Calculated properties

Crystal  Space group  Case  Theory  Remark  Result  lab value
SnHfBr6  C2/m  -  rev-vdW-DF2  -  Voigt–Reuss–Hill shear modulus 9.59 GPa; Young's modulus (Voigt–Reuss–Hill average) 24.53 GPa; VRH Poisson's ratio 0.278  -
Sr4Ir4Ga2PbGe  I4mm  -  PET-OMAD-S (machine-learned potential)  -  Voigt–Reuss–Hill shear modulus 33.92 GPa; Young's modulus (Voigt–Reuss–Hill average) 81.76 GPa; elastic tensor component C11 133.6 GPa; elastic tensor component C12 15.51 GPa; elastic tensor component C13 24.23 GPa; elastic tensor component C33 53.30 GPa  -
Ba4Zr4O11  Amm2  -  MACE-MPA-0 (machine-learned potential)  doubtful  Voigt–Reuss–Hill shear modulus 71.61 GPa; Young's modulus (Voigt–Reuss–Hill average) 181.0 GPa; VRH Poisson's ratio 0.264; polycrystalline longitudinal sound velocity 6.156 km s⁻¹; polycrystalline shear wave velocity 3.487 km s⁻¹; Debye characteristic temperature from elastic data 456.5 K  -
Pt2Ni3  I4/mmm  in the Pt2Ag3 lattice  SevenNet-0 (machine-learned potential)  -  Voigt–Reuss–Hill shear modulus 14.34 GPa; Young's modulus (Voigt–Reuss–Hill average) 39.84 GPa; elastic tensor component C11 136.7 GPa; elastic tensor component C12 10.24 GPa; elastic tensor component C13 42.96 GPa; elastic tensor component C33 79.72 GPa  -
HfReIr2Co2Al2  P-4m2  -  MACE-MPA-0 (machine-learned potential)  -  Voigt–Reuss–Hill shear modulus 73.77 GPa; Young's modulus (Voigt–Reuss–Hill average) 199.4 GPa; elastic tensor component C11 300.2 GPa; elastic tensor component C12 145.6 GPa; elastic tensor component C13 211.3 GPa; elastic tensor component C33 300.9 GPa  -
infinite-layer SrCuO2  P4/mmm  -  PET-OMat-S (machine-learned potential)  -  Voigt–Reuss–Hill shear modulus 64.19 GPa; Young's modulus (Voigt–Reuss–Hill average) 161.1 GPa; elastic tensor component C11 233.8 GPa; elastic tensor component C12 118.9 GPa; elastic tensor component C13 38.78 GPa; elastic tensor component C33 165.8 GPa  -
Na2CdGeS4  Pmn21  -  PET-MAD-S 1.6 (machine-learned potential)  -  Voigt–Reuss–Hill shear modulus 6.99 GPa; Young's modulus (Voigt–Reuss–Hill average) 19.73 GPa; VRH Poisson's ratio 0.411; polycrystalline longitudinal sound velocity 3.945 km s⁻¹; polycrystalline shear wave velocity 1.536 km s⁻¹; Debye characteristic temperature from elastic data 176.9 K  -
rutile HfO2  P42/mnm  -  GGA-PBEsol  -  Voigt–Reuss–Hill shear modulus 106.7 GPa; Young's modulus (Voigt–Reuss–Hill average) 277.0 GPa; elastic tensor component C11 284.1 GPa; elastic tensor component C12 201.8 GPa; elastic tensor component C13 157.6 GPa  HfO2 (P21/c): shear modulus = 109.2 GPa (powder, sonic resonance at room temperature); HfO2 (monoclinic, P21/c): Young's modulus = 240 GPa (298 K)